SrHOI in P63mc was studied in HSE06+BSE, where its refractive index at 589 nm with excitons equals 2.023.
Within PET-MAD-S 1.6 (machine-learned potential), In3BP3As in Amm2 is found to have a shear modulus (Hill average) of 36.90 GPa, a Young's modulus (Hill average) of 94.60 GPa, a Poisson's ratio (Hill average) of 0.282, a Vickers hardness (empirical estimate) of 5.572 GPa, a longitudinal speed of sound in a polycrystal of 5.002 km/s and a transverse speed of sound in a polycrystal of 2.757 km/s.
Within DFT-PBEsol, Zr2Pt3Al in R-3m is found to have a lowest optical phonon at the zone centre (negative if imaginary) of 31.00 cm⁻¹.
InGa2AlSb4 in Amm2 (-1% biaxial strain parallel to (100)) was studied in DFT-r2SCAN, where its lattice constant a equals 4.447 Å, its lattice constant b equals 8.747 Å, its lattice constant c equals 12.39 Å, its density equals 5.295 g/cm³, its mean distance to the nearest neighbour equals 2.667 Å and its shortest distance from Al to its first shell of neighbours equals 2.666 Å.
Ca3AgMg2 in P4/mmm was studied in HSEsol, where its calculated band gap equals 0.00 eV.
Within MACE-MPA-0 (machine-learned potential), RbKSb2S4 in C2 (remark: without LO-TO splitting) is found to have a top optical phonon of 320 cm-1.
Fe2InB2 in Cmmm was studied in DFT-PBEsol (remark: not the ground state), where its calculated band gap equals 0.00 eV.
Within MN15-L, AcInTe2 in P21/m is found to have a calculated band gap of 1.37 eV.
Within SevenNet-l3i5 (machine-learned potential), Ca2AlNO2 in Cmc21 is found to have a lowest optical phonon at the zone centre (negative if imaginary) of 112.0 cm⁻¹.
Within PET-MAD-S 1.6 (machine-learned potential), RhCuAl4 in R-3m is found to have a shear modulus (Hill average) of 42.94 GPa, a Young's modulus (Hill average) of 113.4 GPa, an elastic constant C11 of 152.8 GPa, an elastic constant C12 of 84.94 GPa, an elastic constant C13 of 71.64 GPa and an elastic constant C33 of 187.3 GPa.
Cd4HgSeTe4 in I-4 was studied in rev-vdW-DF2, where its calculated band gap equals 0.18 eV.
Hf3GeC in Cmcm was studied in r2SCAN+rVV10, where its volume equals 16.5 Å³/atom.
In experiments on ScN (rock salt, Fm-3m), the band gap is 1.2 eV (ARPES). Within DFT-HSE06, zinc-blende ScN in F-43m is found to have a calculated band gap of 3.63 eV.
Within DFT-HSE06, Sn2Ge3S2Te3 in Cm (-1% [100] uniaxial strain) is found to have a calculated band gap of 0.79 eV.
TiAgCo4 in F-43m was studied in rev-vdW-DF2 (remark: doubtful), where its net moment equals 0.76 μB/atom.
Within DFT-PBEsol, ScNaTe2 in P-421m is found to have a lowest optical phonon at the zone centre (negative if imaginary) of -59.70 cm⁻¹.
Hg2I4BrCl in P1 was studied in HSE06+D3, where its volume equals 41.3 Å³/atom.
Within MACE-MPA-0 (machine-learned potential), Ba6HfO8 in Fm-3m is found to have a volume of 21.3 Å³/atom.
Sr2IrCuC in P4/mmm was studied in DFT (LDA) (remark: doubtful: it includes the strain energy of another functional's geometry), where its energy of formation equals -0.01 eV/atom.
Experiment gives CuAlTe2 (chalcopyrite, I-42d) a Debye temperature of 303 K. Within DFT-PBEsol, CuAlTe2 in R-3m is found to have an elastic Debye temperature of 260.9 K.
Lu2NBi in P4/nmm (at the lattice parameters of La2NBi) was studied in DFT-r2SCAN (remark: without LO-TO splitting), where its top optical phonon equals 516 cm-1.
Experimentally, GaSb (F-43m) has a = 6.096 Å (zincblende, 298 K) and a density of 5610 kg/m³, or 5.61 g/cm³ (zincblende, 298 K). cubic gallium antimonide was studied in DFT-r2SCAN, where its lattice constant a equals 6.132 Å, its density equals 5.517 g/cm³, its mean distance to the nearest neighbour equals 2.655 Å, its shortest distance from Sb to its first shell of neighbours equals 2.655 Å and its longest distance from Sb to its first shell of neighbours equals 2.655 Å.
Rb2CaCl2I2 in I4/mmm (+1% biaxial strain parallel to (001)) was studied in DFT-PBEsol, where its volume equals 37.6 Å³/atom.
Within PET-OMAD-S (machine-learned potential), LaAuPb in P63mc is found to have a volume of 26.4 Å³/atom.